DFT results

| Crystal | Space group | Case | Theory | Remark | Result | experiment |
|---|---|---|---|---|---|---|
| MgZn₃S₄ | P3m1 | substitutional Bi on the S site (site 8 of 8), x_Bi = 4.17% | r2SCANh | doubtful: a hybrid seldom loses a moment, so this one has probably kept a false state from its start | computed largest eigenvalue gap in the neighborhood of the Fermi level 1.770 eV; computed HOMO-LUMO gap 0.000 eV; total spin moment per cell 0.000 Bohr magnetons; max. atomic spin moment ms 0.000 Bohr magnetons | Zn0.75Mg0.25S (alloy, P63mc): band gap 3.95 eV (film, 300 K, optical transmission) |
| MoCrC₂ | P3̄m1 | substitutional Mn on the Cr site (site 1 of 2), 1 in every 8 substituted | GGA-PBEsol | - | mean density of states in a window of roughly ±0.4 eV centred on EF 0.463 states/eV per atom | - |
| YCo₂Ge₂ | P4/nmm | - | HSEsol | - | computed E_gap 0.0 eV | - |
| LaIr₂GeSi | I4mm | - | r²SCAN | - | ΔEf -1.0 eV atom⁻¹ | - |
| TiV₂C₂(112̄0) | R3̄m | 7.3 Å slab | HSE | - | mean density of states in a window of roughly ±0.2 eV centred on EF 0.350 states/eV per atom | - |
| ZrSn₃O₈ | I4̄2m | - | GGA-PBEsol | - | atomic volume 11 Å³ per atom | - |
| LiNaPb2Br4Cl2 | P1 | - | DD-RSH-CAM | - | computed E_gap 4.8 eV | - |
| CaMg₅Se₆ | P31m | - | PET-MAD-S 1.6 (machine-learned potential) | doubtful: the cell and its end members may not have kept one structure | energy relative to the composition-weighted average of MgSe and CaSe in their P63mc forms 28.18 meV per atom | - |